Calculated properties

Q: What does PBE give for InScAl2N4 [P-42m, no. 111]?
A: The volume is 13 Å³/atom.

Q: What does PBEsol give for La2S2Te [I4/mmm, no. 139]?
A: The volume is 29 Å³/atom.

Q: What does LDA give for PdPtCo2O4 [C2/m, no. 12] (+2% biaxial strain in the (010) plane)?
A: The volume is 10 Å³/atom.

Q: What does LDA give for PdNi [R-3m] (-1% biaxial strain in the (0001) plane)?
A: The volume is 12 Å³/atom.

Q: What does PBE+U give for Li2GeMn3O8 [Cmc21, no. 36]?
A: The volume is 10 Å³/atom.

Task: estimate the LDA result for CSi3 [P-4m2, no. 115] (at 9 GPa).
Answer: volume 14 Å³/atom

Q: What does rigid-ion Morse (force field) give for Ba2ZrTiO6 [P4mm, no. 99] (remark: doubtful)?
A: The volume is 14 Å³/atom.

Task: estimate the PBEsol result for ScBi2TiO6 [R3, no. 146].
Answer: volume 13 Å³/atom

Task: estimate the PBEsol result for CuAuO2 [R-3m] (at 2 GPa) (remark: doubtful).
Answer: volume 12 Å³/atom

Task: estimate the LDA result for Mg2Cl3Br [P3m1].
Answer: volume 22 Å³/atom

Task: estimate the PET-OMat-S+D3(BJ) (machine-learned potential) result for cubic SrSnO3 [Pm-3m, no. 221] (-1% uniaxial strain along [111]).
Answer: volume 14 Å³/atom
As measured, unstrained SrSnO3 (Pnma) has a volume of 13.13 Å³/atom (diffraction).

Task: estimate the PBEsol result for ZrVSi2 [Pmc21].
Answer: volume 15 Å³/atom

Q: What does MACE-MPA-0 (machine-learned potential) give for AuCuAl4 [I422]?
A: The volume is 16 Å³/atom.

Task: estimate the LDA result for H2CdO2 [Cm].
Answer: volume 9 Å³/atom
When it is measured, the volume is 9.85 Å³/atom (diffraction).

Task: estimate the PBEsol result for rock-salt BaS [Fm-3m, no. 225].
Answer: volume 32 Å³/atom
Experimentally, it has a volume of 32.58 Å³/atom (diffraction).

Q: What does r2SCAN give for Nb3Co3SnGeSi2 [Pm, no. 6] (-1% uniaxial strain along [100])?
A: The volume is 15 Å³/atom.